Simulation summary

With r2SCAN+rVV10, we obtain for KCa2YTe4 (space group Cmmm, #65) a formation energy of -1.78 eV/atom. Calculations on Bi2Re3O12 (space group P-3m1, #164) with r²SCAN (remark: the magnetic order is undecided) yield a largest atomic magnetic moment of 0.43 Bohr magnetons, a spontaneous magnetization of 0.12 T, a magnitude of the spin polarization at the Fermi level of 100 % and an E(lowest non-FM order) − E(FM) of 3 meV per magnetic atom. Calculations on a Ni7In4Sn3(0001) slab (space group P6/m, #175) (slab: large) with r²SCAN yield an energy of hydrogen adsorption with the regularized-restored SCAN (r²SCAN) functional of -0.79 eV, an energy of sulfur adsorption with the regularized-restored SCAN (r²SCAN) functional of -1.57 eV and a hydrogen adsorption energy minus sulfur adsorption energy with the r2SCAN meta-GGA functional of 0.78 eV. Calculations on ZrSiBi (space group P4/nmm) with r2SCAN+rVV10 yield an incompressibility of 105 GPa. With r²SCAN, we obtain for a V4Mo3Tc(103) slab (space group I4/mmm, #139) a γ_surf of 3.27 J m-2. With r²SCAN, we obtain for Fe4GaSb (space group P-62m, #189) a largest atomic magnetic moment of 2.71 Bohr magnetons, a spontaneous magnetization of 1.20 T, a magnitude of the spin polarization at the Fermi level of 49 % and an E(lowest non-FM order) − E(FM) of 25 meV per magnetic atom. With r2SCAN+rVV10, we obtain for Ba2Y3Te6 (space group C2/m, #12) a crystallographic density D_x of 5.32 g cm⁻³, an energy relative to competing phases of 28 meV/atom, a cohesive energy per atom of 4.78 eV/atom and a DOS at E_F of 0.30 per eV per atom. Calculations on Sc3Zr6C8 (space group P-3m1) with r²SCAN yield an incompressibility of 149 GPa. With HSE06, we obtain for Sr2ZnS3 (space group Pnma) a formation energy of -1.83 eV/atom. With r²SCAN, we obtain for ordered PtGe0.5Si0.5 (space group P21, #4) a formation energy of -0.41 eV/atom. Calculations on CuMoN2 (space group P-6m2, #187) with r²SCAN yield a formation energy of -0.17 eV/atom. Calculations on a Cs6PtGa4S10(20-1) slab (space group C2/m, #12) with r²SCAN yield a γ_surf of 0.14 J m-2. With r²SCAN, we obtain for a chalcopyrite GaAs0.5P0.5(102) slab a γ_surf of 0.81 J m-2. With r²SCAN, we obtain for ZnSnO2 (space group Pnnm) a mean specific surface energy of the Wulff polyhedron of 0.33 J m-2, a fraction of the Wulff shape covered by the predominant {hkl} family of 47 %, a Wulff shape flatness of 1.1, a Wulff shape elongation of 2.01, a sphericity of the Wulff shape of 0.83 and a formation energy of a 5-nanometer particle of -1.369 eV/atom. Calculations on CoS (space group F-43m, #216) with r2SCAN+rVV10 yield a largest atomic magnetic moment of 2.11 Bohr magnetons, a spontaneous magnetization of 0.00 T and an E(lowest non-FM order) − E(FM) of -204 meV per magnetic atom. With r2SCAN+U+rVV10, we obtain for ordered W0.5Mo0.5O3 (space group P21, #4) a formation energy of -2.04 eV/atom. Calculations on Ta3Au2C2 (space group R-3m) with r²SCAN yield a formation energy of -0.50 eV/atom. Experiment gives GaAlO3 (alloy, R-3c) a band gap of 6.45 eV (film, XPS energy-loss onset). Calculations on GaAlO3 (space group Pna21) with HSE06 yield a calculated electronic band gap of 5.46 eV. Calculations on Ba2InBi2F (space group P42/mcm, #132) with HSE06 yield a calculated electronic band gap of 1.30 eV. With r2SCAN+rVV10, we obtain for ordered CdSe0.25S0.75 (space group Pmn21, #31) a mean atomic volume of 25.8 A^3/atom. With r²SCAN, we obtain for V9W3Fe4Sb2 (space group Imm2, #44) an incompressibility of 137 GPa. With r²SCAN, we obtain for the (110) surface of Ta3BeB5 (space group Amm2) a γ_surf of 2.43 J m-2. With HSE06, we obtain for RaSnO3 (space group P63/mmc, #194) a calculated min. direct gap of 3.10 eV. Calculations on the (103) surface of Fe3Al (space group P4/mmm) with r²SCAN yield a work function φ of 4.43 eV. Calculations on NaCa3CoO6 (space group R-3c, #167) with r²SCAN yield a crystallographic density D_x of 3.85 g cm⁻³, an energy relative to competing phases of 10 meV/atom and a cohesive energy per atom of 4.98 eV/atom. With r²SCAN, we obtain for GaAl2Si2As3 (space group Pmn21, #31) a crystallographic density D_x of 3.78 g cm⁻³, an energy relative to competing phases of 50 meV/atom and a cohesive energy per atom of 3.87 eV/atom. Calculations on a neutral Pd monovacancy in PdSn2 (space group Pm-3m, #221) with r²SCAN yield a M_tot(with vacancy) − M_tot(pristine) of 0.00 Bohr magnetons. With r²SCAN, we obtain for the (013) surface of IrPd2Sb3 (space group Pnma) a γ_surf of 0.79 J m-2. With r²SCAN, we obtain for a RhPdAl2(01-18) slab (space group R-3m, #166) a γ_surf of 1.50 J m-2. With r²SCAN, we obtain for FeOsAl4 (space group I41/amd) a crystallographic density D_x of 7.40 g cm⁻³, an energy relative to competing phases of 17 meV/atom and a cohesive energy per atom of 4.95 eV/atom. Experiment gives LiVO3 (C2/c) a density of 3.005 g/cm³ (single crystal, Archimedes). With r2SCAN+U, we obtain for LiVO3 (space group C2/c) a crystallographic density D_x of 2.73 g cm⁻³ and an energy relative to competing phases of -6 meV/atom. Calculations on PbMo2O5(SeO3)2 (space group P-1, #2) with G0W0 from r2SCAN (with r2SCAN's spin-orbit coupling added) yield a calculated spin-orbit-corrected G0W0 minimum direct gap of 4.26 eV and a calculated difference between the direct and fundamental band gaps (G0W0+SOC) of 0.18 eV.